First-principles data

Crystal & Space group & Functional & Result & experiment \\
\hline
monoclinic AgLiTe₄Y₂ & P2/m & HSE06 & calculated E_g (direct) 1.26 eV & - \\
hexagonal NiO₃Sr & P6₃/mmc & r²SCAN+U & calculated E_g (direct) 1.95 eV & - \\
monoclinic Be₂F₆Zn & C2/c & HSE06 & calculated E_g (direct) 8.49 eV; calculated density 3.07 g/cm³; E_compound − E_competing phases 22 meV/atom & - \\
tetragonal CsCuS₄W & I4̄ & HSE06+D3 & calculated E_g (direct) 2.95 eV; calculated band-gap energy (incl. SOC) 2.63 eV; calculated density 4.80 g/cm³; E_compound − E_competing phases 34 meV/atom & - \\
orthorhombic B₄FeO₇ & Fdd2 & r²SCAN+U & calculated E_g (direct) 3.09 eV & - \\
cubic FLi₃Te & Pm3̄m & HSE06 & calculated E_g (direct) 3.58 eV & - \\
monoclinic CuPSe₂ & C2/c & HSE06 & calculated E_g (direct) 1.73 eV; calculated band-gap energy (incl. SOC) 1.25 eV & - \\
triclinic Mg₇Ni₄O₁₇V₄ & P1̄ & HSE06 & calculated E_g (direct) 2.89 eV; calculated density 4.71 g/cm³; E_compound − E_competing phases 59 meV/atom & - \\
rhombohedral BiGdO₃ & R3̄ & HSE06 & calculated E_g (direct) 3.89 eV; calculated band-gap energy (incl. SOC) 3.68 eV & BiGdO3 (fluorite-type cubic, Fm-3m): band gap = 2.25 eV (powder, UV-Vis diffuse reflectance) \\
monoclinic B₅O₁₀TlZn & P2₁/c & HSE06 & calculated E_g (direct) 3.39 eV & - \\
orthorhombic BeLi₂O₂ & Ibam & r2SCAN & calculated E_g (direct) 6.52 eV & - \\
tetragonal O₂V & P4/nmm & HSE06 & calculated E_g (direct) 4.20 eV; calculated density 3.04 g/cm³; E_compound − E_competing phases 86 meV/atom & O2V (monoclinic, P21/c): density = 4.65 g/cm³ (X-ray density) \\